DFT results

When trigonal Li2C7O3 (P-3c1) is calculated with HSE06, the calculated least direct gap is 0.13 eV.

We ran r²SCAN+D4 on α-Bi2O3 (P21/c) and found that its calculated band gap is 2.71 eV. When it is measured, the band gap is 2.9 eV.

We ran a hydrogen-like model (on r²SCAN's band mass) on Cu_i in monoclinic Sc4Ca3O9 (C2/m) (remark: a hydrogen-like estimate) and found that its defect's donor level, below the conduction-band bottom is 0.03 eV.

We ran r2SCAN on the orthorhombic ordered W0.5Mo0.5Pt2 (101) surface (Pmmm) and found that its surface energy is 2.21 J/m².

When tetragonal Pd8GeS (P-4) is calculated with r²SCAN+rVV10, the shear modulus is 37 GPa and the Young's modulus is 102 GPa.

When MnP-type ZrTe (Pnma) is calculated with r²SCAN+rVV10, the shear modulus is 51 GPa and the Young's modulus is 130 GPa.

We ran r²SCAN+rVV10 on monoclinic VO2F (Cc) and found that its volume is 11.6 Å³ per atom.

When the hexagonal Pt9Pd4Hf2 (0001) surface (P6_3/mcm) (slab: large) is calculated with r2SCAN, the adsorption energy of H by r2SCAN is -0.39 eV, the adsorption energy of OH by r2SCAN is 1.11 eV and the adsorption energy of H less that of OH by r2SCAN is -1.50 eV.

We ran the study of doping limits (r²SCAN+rVV10, against HSE06's band edges) on BaAl2Te4 (Fddd) and found that its p-type doping limit above the valence-band top is -0.09 eV, its n-type doping limit below the conduction-band bottom is 0.09 eV and its higher doping limit is 0.09 eV.

We ran r2SCAN on orthorhombic Sc3As (Pnma) and found that its density is 4.00 g/cm³, its energy above competing phases is 7 meV/atom, its cohesive energy is 4.56 eV/atom and its states at Fermi level is 0.52 per eV per atom.

We ran HSE06 on orthorhombic ZnBaO2 (Cmcm) and found that its volume is 15.5 Å³ per atom. Experimentally, ZnBaO2 (P3121) has a volume of 17.00 Å³/atom (diffraction).

We ran band alignment in G0W0 (on r²SCAN's bands) on the cubic Si3C5 (110) surface (P-43m) (remark: a learned potential puts a cut that couldn't be used 0.32 J/m² lower) and found that its ionisation energy by G0W0 at the most stable face is 7.39 eV and its electron affinity by G0W0 is 4.81 eV.

We ran r2SCAN on orthorhombic BeZnTe2 (Pna2_1) and found that its electronic permittivity by r2SCAN is 7.29.

When H_i in vaterite-type YBO3 (C2/c) is calculated with the study of a defect (r²SCAN, against HSE06's band edges), the defect's formation energy in mid-gap, under the growth that favours it is 1.77 eV.

When CsScO2 (Pna21) is calculated with r2SCAN, the shear modulus is 19 GPa and the Young's modulus is 51 GPa.

We ran r2SCAN on tetragonal Bi4Zn3RhHf10Cs (P4mm) and found that its shear modulus is 25 GPa and its Young's modulus is 64 GPa.

When β-ZnC2O4 is calculated with r2SCAN, the volume is 10.4 Å³ per atom.

When the orthorhombic Al13Zn2Cu3Mo6 (011) surface (Pmmm) is calculated with r2SCAN, the surface energy is 2.11 J/m².

We ran PBEsol on trigonal Hg2Sc7B12 (P-3m1) and found that its formation energy is -0.81 eV per atom.

We ran r2SCAN on monoclinic Pd7CuO12 (P2/m) and found that its largest atomic moment is 0.37 μB, its magnetisation is 0.03 T and its size of the spin polarisation at Fermi level is 6 %.

We ran r2SCAN on a dilute Cu solute in Mn2Co3IrSi2 (Pn-3m) and found that its heat of solution of Cu is 0.84 eV, its heat of solution of Cu at saturation is 0.84 eV, its change of volume by one atom of Cu is 5.3 Å³ and its excess of the heat at saturation over that from the element is 0.00 eV.

We ran r2SCAN on monoclinic ThCeLa2N4 (P2/m) and found that its density is 8.27 g/cm³, its energy above competing phases is 3 meV/atom, its cohesive energy is 6.28 eV/atom and its states at Fermi level is 0.39 per eV per atom.

We ran r2SCAN on monoclinic In5Li3O9 (Cm) and found that its volume is 11.7 Å³ per atom.

When BHS (R3m) is calculated with r²SCAN+rVV10, the bulk modulus is 40 GPa.